Calculated properties

crystal; symmetry; case; method; remark; result; experiment
Ti4TaCo5; P4/mmm; -; SevenNet-0 (machine-learned potential); -; "Voigt–Reuss–Hill shear modulus 15.62 GPa; polycrystalline Young's modulus (Hill) 45.42 GPa; C11 171.4 GPa; C12 160.1 GPa; C13 160.6 GPa; C33 185.6 GPa"; -
ZnPSeS2; C2/m; -; rVV10; -; minimum optical phonon frequency ω_min at the Γ point (imaginary modes negative) 31.15 cm⁻¹; -
CaLa2SnO6; R3; -; PBEsol; -; calculated lowest direct bandgap 4.079 eV; -
AuIn; P-1; -; OFR2; -; "near-Fermi-level density of states (DOS, window half-width ≈ 0.2 eV) 0.285 states/eV per atom; average band velocity magnitude at EF 11.33 10⁵ m/s"; -
PtCu2In; I-4m2; -; AM05; -; formation energy from the elements -0.2 eV/atom; -
HfTi4MoN6; P4/mmm; -; PET-OMAD-S (machine-learned potential); -; volume per atom 10 Å3/atom; -
TiO2; R3m; on the lattice of MoO2; rVV10; without LO-TO splitting; highest Γ-point phonon frequency 719 cm⁻¹; unstrained TiO2 (rutile, P42/mnm): highest zone-centre phonon = 826 cm⁻¹ (single crystal, B2g mode)
Ba2Mg4Se5S; C2; -; HSE06; -; "mean separation ⟨d⟩ between sulfur and its 2 closest neighbors 2.520 Å; mean separation ⟨d⟩ between selenium and its 2 closest neighbors 2.608 Å"; -
Rb2MgI2Cl2; I4/mmm; -; r2SCAN+D3(BJ)-ATM; -; CBM effective mass 0.39 m_e; -
Zn5Se3STe; Cm; +2% biaxial strain in the (001) plane, other dimensions held; LDA; -; calculated lowest direct bandgap 0.833 eV; -
MoRu5; P-62m; -; LAK; -; near-Fermi-level density of states (DOS, window half-width ≈ 0.2 eV) 0.803 states/eV per atom; -
In3GaN4; Pm; -; HSE06; -; calculated lowest direct bandgap 1.065 eV; -
GaTaSe4; P2/c; -; r2SCAN; -; volume per atom 25 Å3/atom; -
AsSeCl; P63mc; -; RPA@r2SCAN; doubtful: it includes the strain energy of another functional's geometry; formation energy from the elements -0.4 eV/atom; -
Pb3PtS7Te; R3m; -; HSE06; -; formation energy from the elements -0.2 eV/atom; -
Li2AgCu2; I4/mmm; -; HSEsol; -; volume per atom 13 Å3/atom; -
CuBiOTe; P4/nmm; uniaxial strain ∥ [100]: +0.75%; r2SCAN; -; volume per atom 20 Å3/atom; -
YInO3; R3c; -; HSE06; -; volume per atom 14 Å3/atom; YInO3 (P63cm): volume = 13.86 Å³/atom (diffraction)
Pb4GeSn3; Cmm2; -; PBEsol; -; near-Fermi-level density of states (DOS, window half-width ≈ 0.2 eV) 0.200 states/eV per atom; -
Sr2PtZnN; P4/mmm; -; MACE-MPA-0 (machine-learned potential); -; volume per atom 23 Å3/atom; -
Mg3HgO4; Imm2; -; PBEsol; doubtful; "average high-frequency dielectric constant 4.335; long-wavelength index of refraction (isotropic average) 2.082"; -
HfTiTa6Si4; Amm2; -; PBEsol+DMFT; -; "largest local d moment surviving at long times in the paramagnet 0.100 μ_B; largest unscreened (instantaneous) d-shell local moment 1.609 μ_B; quasiparticle mass enhancement factor m*/mb 1.023"; -
Nb2V3Fe; R-3m; under biaxial strain of +1.5% in the (0001) plane; HSE06; without LO-TO splitting; highest Γ-point phonon frequency 416 cm⁻¹; -
Ti3VC2N2; P4mm; -; HSE06; doubtful: it includes the strain energy of another functional's geometry; formation energy from the elements -1.3 eV/atom; -